First-principles data

Formula & Symmetry & System & Theory & Average volume per atom [A^3/atom] & measured \\
\hline
C2HfV2 & Immm & - & HSE06 & 11.9 & - \\
Al12FeRu3 & Amm2 & (001) plane strained biaxially by -1.5% & SevenNet-0 (machine-learned potential) & 16.3 & - \\
ordered Sn0.375Ge0.25Si0.375 & P3m1 & - & MACE-MPA-0 (machine-learned potential) & 26.3 & - \\
CY & Fm-3m & - & SevenNet-l3i5 (machine-learned potential) & 16.5 & - \\
AlI2Br & C2/m & - & HSE06+D3 & 44.8 & - \\
B7Bi3As2Sb2 & R3m & - & PBEsol & 17.6 & - \\
rock-salt CdO & - & (001) plane strained biaxially by +1.6% & PET-OMat-S (machine-learned potential) & 13.9 & unstrained CdO (Fm-3m): volume = 12.94 Å³/atom (diffraction) \\
FeP2Ta6 & P-62m & - & r²SCAN & 15.6 & - \\
La2Mg4NdPd4 & Immm & - & PBEsol & 22.0 & - \\
C7H9NO2S & P1 & - & rVV10 & 9.5 & volume = 10.14 Å³/atom (295 K, diffraction) \\
ordered Hg0.5Zn0.5S0.75Te0.25 & P4mm & - & PET-OMat-S (machine-learned potential) & 22.9 & - \\
AlB3P4 & Amm2 & - & PBEsol & 13.7 & - \\